DFT results

- Heusler LiAg₂Sn: PET-MAD-S 1.6 (machine-learned potential) modulus of rigidity (Hill average) 22.37 GPa, E_VRH 60.12 GPa, single-crystal elastic constant C11 73.36 GPa, single-crystal elastic constant C12 59.34 GPa, single-crystal elastic constant C44 46.13 GPa, νH 0.344
- trigonal SnGe₂S₃ (P3m1, no. 156): SevenNet-l3i5 (machine-learned potential) (remark: doubtful: it relaxed to a cell whose proportions differ from the given one's by over 8%) modulus of rigidity (Hill average) 10.57 GPa, E_VRH 27.78 GPa, single-crystal elastic constant C11 67.04 GPa, single-crystal elastic constant C12 31.11 GPa, single-crystal elastic constant C13 25.89 GPa, single-crystal elastic constant C33 18.19 GPa
- ZrTaSi4 (F222): PET-OMat-S (machine-learned potential) modulus of rigidity (Hill average) 109.1 GPa, E_VRH 263.3 GPa
- rhombohedral LaAl₃O₆ (R3, no. 146), fixed InAl₃O₆ cell: MACE-MPA-0 (machine-learned potential) modulus of rigidity (Hill average) 117.5 GPa, E_VRH 302.7 GPa, single-crystal elastic constant C11 453.7 GPa, single-crystal elastic constant C12 168.1 GPa, single-crystal elastic constant C13 126.2 GPa, single-crystal elastic constant C33 401.4 GPa
- Pb2SnSe3 (P-3m1): PBE modulus of rigidity (Hill average) 28.00 GPa, E_VRH 70.11 GPa, single-crystal elastic constant C11 82.34 GPa, single-crystal elastic constant C12 23.38 GPa, single-crystal elastic constant C13 35.28 GPa, single-crystal elastic constant C33 70.96 GPa
- trigonal MgSnAs₂ (P3m1, no. 156): SevenNet-l3i5 (machine-learned potential) modulus of rigidity (Hill average) 14.31 GPa, E_VRH 38.74 GPa, single-crystal elastic constant C11 68.03 GPa, single-crystal elastic constant C12 38.75 GPa, single-crystal elastic constant C13 29.60 GPa, single-crystal elastic constant C33 67.06 GPa
- trigonal TiSSe (P3̄m1, no. 164), fixed HfSSe cell: r2SCAN+D3(BJ) modulus of rigidity (Hill average) 17.66 GPa, E_VRH 38.69 GPa, single-crystal elastic constant C11 88.23 GPa, single-crystal elastic constant C12 9.53 GPa, single-crystal elastic constant C13 -1.03 GPa, single-crystal elastic constant C33 11.99 GPa
- tetragonal LiAgIn₂S₄ (I4̄, no. 82), fixed LiAgIn₂Se₄ cell: PBEsol modulus of rigidity (Hill average) 17.07 GPa, E_VRH 41.52 GPa, single-crystal elastic constant C11 37.71 GPa, single-crystal elastic constant C12 15.12 GPa, single-crystal elastic constant C13 17.89 GPa
- TaMo2CN2 (Cm): PET-OMat-S (machine-learned potential) modulus of rigidity (Hill average) 217.3 GPa, E_VRH 539.4 GPa
- trigonal VNbN (P3m1, no. 156): MACE-MPA-0 (machine-learned potential) modulus of rigidity (Hill average) 47.32 GPa, E_VRH 133.0 GPa, single-crystal elastic constant C11 352.7 GPa, single-crystal elastic constant C12 156.3 GPa, single-crystal elastic constant C13 175.3 GPa, single-crystal elastic constant C33 390.2 GPa
- rhombohedral AlBP₂ (R3m, no. 160): r2SCAN+D3(BJ) modulus of rigidity (Hill average) 78.52 GPa, E_VRH 190.7 GPa, single-crystal elastic constant C11 207.6 GPa, single-crystal elastic constant C12 47.45 GPa, single-crystal elastic constant C13 51.96 GPa
- tetragonal Ba₂ZrSnO₆ (P4/mmm, no. 123): MACE-MPA-0 (machine-learned potential) modulus of rigidity (Hill average) 82.25 GPa, E_VRH 206.5 GPa, single-crystal elastic constant C11 259.4 GPa, single-crystal elastic constant C12 78.09 GPa, single-crystal elastic constant C13 80.83 GPa, single-crystal elastic constant C33 267.4 GPa
- orthorhombic Mn₂NiGaAl₄ (Pmmm, no. 47): PET-OMat-S (machine-learned potential) modulus of rigidity (Hill average) 51.45 GPa, E_VRH 134.5 GPa, νH 0.307, longitudinal acoustic velocity (polycrystalline average) 5.934 km s⁻¹, polycrystalline transverse sound velocity 3.130 km s⁻¹, Debye temperature (elastic) 435.6 K
- tetragonal InBSb₂ (P4̄m2, no. 115): PBE modulus of rigidity (Hill average) 25.84 GPa, E_VRH 67.03 GPa, single-crystal elastic constant C11 82.51 GPa, single-crystal elastic constant C12 38.65 GPa, single-crystal elastic constant C13 39.34 GPa, single-crystal elastic constant C33 97.56 GPa
- rhombohedral Ba₂LaRuO₆ (R3̄, no. 148): MACE-MPA-0 (machine-learned potential) (remark: not the ground state) modulus of rigidity (Hill average) 29.13 GPa, E_VRH 80.92 GPa, single-crystal elastic constant C11 170.6 GPa, single-crystal elastic constant C12 112.4 GPa, single-crystal elastic constant C13 92.35 GPa, single-crystal elastic constant C33 162.8 GPa
- CuCo2O3 (I4/mmm): SevenNet-0 (machine-learned potential) (remark: not the ground state; doubtful: it relaxed to a cell whose proportions differ from the given one's by over 8%) modulus of rigidity (Hill average) 30.53 GPa, E_VRH 86.37 GPa, single-crystal elastic constant C11 293.8 GPa, single-crystal elastic constant C12 181.1 GPa, single-crystal elastic constant C13 137.3 GPa, single-crystal elastic constant C33 155.5 GPa
- B2 ZnTi: r²SCAN modulus of rigidity (Hill average) 55.12 GPa, E_VRH 144.3 GPa, single-crystal elastic constant C11 151.6 GPa, single-crystal elastic constant C12 113.4 GPa, single-crystal elastic constant C44 108.1 GPa, νH 0.309
- trigonal LaLuO₃ (lanthanum lutetium oxide) (P3m1, no. 156): PBEsol modulus of rigidity (Hill average) 30.28 GPa, E_VRH 84.61 GPa, single-crystal elastic constant C11 225.1 GPa, single-crystal elastic constant C12 157.6 GPa, single-crystal elastic constant C13 90.86 GPa
- tetragonal RuFeAl₂ (P4/mmm, no. 123): SevenNet-0 (machine-learned potential) modulus of rigidity (Hill average) 69.95 GPa, E_VRH 180.7 GPa, single-crystal elastic constant C11 184.9 GPa, single-crystal elastic constant C12 116.2 GPa, single-crystal elastic constant C13 121.4 GPa, single-crystal elastic constant C33 219.7 GPa
- hexagonal IrCu (P6₃/mmc, no. 194): SevenNet-l3i5 (machine-learned potential) modulus of rigidity (Hill average) 73.15 GPa, E_VRH 199.0 GPa, single-crystal elastic constant C11 419.4 GPa, single-crystal elastic constant C12 230.5 GPa, single-crystal elastic constant C13 145.5 GPa, single-crystal elastic constant C33 310.3 GPa
- cubic Rb₂TeCl₆ (rubidium hexachlorotellurate) (Fm3̄m, no. 225): MACE-MPA-0 (machine-learned potential) modulus of rigidity (Hill average) 3.93 GPa, E_VRH 10.05 GPa, single-crystal elastic constant C11 12.27 GPa, single-crystal elastic constant C12 5.19 GPa, single-crystal elastic constant C44 4.22 GPa, νH 0.278
- orthorhombic CaSrSn₂O₆ (Pmm2, no. 25): MACE-MPA-0 (machine-learned potential) modulus of rigidity (Hill average) 70.07 GPa, E_VRH 178.2 GPa, νH 0.271, longitudinal acoustic velocity (polycrystalline average) 6.351 km s⁻¹, polycrystalline transverse sound velocity 3.558 km s⁻¹, Debye temperature (elastic) 491.1 K
- triclinic Zn₄SnGeSi₂N₈ (P1, no. 1): PET-OMat-S (machine-learned potential) modulus of rigidity (Hill average) 92.55 GPa, E_VRH 233.1 GPa, νH 0.259, longitudinal acoustic velocity (polycrystalline average) 7.175 km s⁻¹, polycrystalline transverse sound velocity 4.090 km s⁻¹, Debye temperature (elastic) 597.0 K
- orthorhombic Mo₂CrN₃ (Cmc2₁, no. 36): PET-OMat-S (machine-learned potential) modulus of rigidity (Hill average) 177.3 GPa, E_VRH 442.0 GPa, νH 0.247, longitudinal acoustic velocity (polycrystalline average) 7.973 km s⁻¹, polycrystalline transverse sound velocity 4.624 km s⁻¹, Debye temperature (elastic) 720.2 K
- orthorhombic Pb₂SbVO₆ (Pmm2, no. 25): MACE-MPA-0 (machine-learned potential) modulus of rigidity (Hill average) 22.83 GPa, E_VRH 59.72 GPa
- hexagonal Fe₃Ge₂ (P6̄m2, no. 187): PET-OMat-S (machine-learned potential) modulus of rigidity (Hill average) 62.27 GPa, E_VRH 161.5 GPa, single-crystal elastic constant C11 225.5 GPa, single-crystal elastic constant C12 119.5 GPa, single-crystal elastic constant C13 54.76 GPa, single-crystal elastic constant C33 284.1 GPa
- monoclinic SnSiGe₂O₈ (C2/m, no. 12), C2/m site ordering, fraction of unlike pairs = 33%: MACE-MPA-0 (machine-learned potential) modulus of rigidity (Hill average) 123.7 GPa, E_VRH 309.8 GPa, highest phonon frequency at q = 0 for the cell used in the calculation 842.5 1/cm, total energy with respect to the P1̄-ordered phase 19.36 meV per atom, νH 0.252, longitudinal acoustic velocity (polycrystalline average) 8.017 km s⁻¹
- trigonal In₂AlP₃ (P3m1, no. 156), fixed In₂AlAs₃ cell: PBE modulus of rigidity (Hill average) 32.07 GPa, E_VRH 74.77 GPa, single-crystal elastic constant C11 83.55 GPa, single-crystal elastic constant C12 16.72 GPa, single-crystal elastic constant C13 10.82 GPa
- cubic MgCdAl₄O₈ (F4̄3m, no. 216): SevenNet-0 (machine-learned potential) modulus of rigidity (Hill average) 67.44 GPa, E_VRH 179.4 GPa, single-crystal elastic constant C11 225.8 GPa, single-crystal elastic constant C12 151.3 GPa, single-crystal elastic constant C44 100.3 GPa
- cubic CuCl (copper(I) chloride) (F4̄3m, no. 216), fixed CuBr cell: MACE-MPA-0 (machine-learned potential) modulus of rigidity (Hill average) 11.12 GPa, E_VRH 28.49 GPa, single-crystal elastic constant C11 34.14 GPa, single-crystal elastic constant C12 15.55 GPa, single-crystal elastic constant C44 12.53 GPa, νH 0.282 [experimental value: unstrained CuCl (F-43m): shear modulus 8.9 GPa, Young's modulus 24.8 GPa, C12 36.3 GPa (single crystal, 300 K); unstrained CuCl (cubic ZnS structure, F-43m): C44 15.7 GPa; unstrained CuCl (cubic, F-43m): C11 45.4 GPa (single crystal, 298 K); unstrained CuCl (zincblende, F-43m): Poisson's ratio 0.396 (Hill average from single-crystal stiffnesses, ultrasonic pulse)]
- CuNi7 (Fm-3m): MACE-MPA-0 (machine-learned potential) modulus of rigidity (Hill average) 89.13 GPa, E_VRH 232.8 GPa, single-crystal elastic constant C11 268.1 GPa, single-crystal elastic constant C12 165.3 GPa, single-crystal elastic constant C44 128.8 GPa, νH 0.306
- VTaMoC3 (P3m1): SevenNet-l3i5 (machine-learned potential) modulus of rigidity (Hill average) 112.0 GPa, E_VRH 299.6 GPa, single-crystal elastic constant C11 452.8 GPa, single-crystal elastic constant C12 235.3 GPa, single-crystal elastic constant C13 244.4 GPa, single-crystal elastic constant C33 407.1 GPa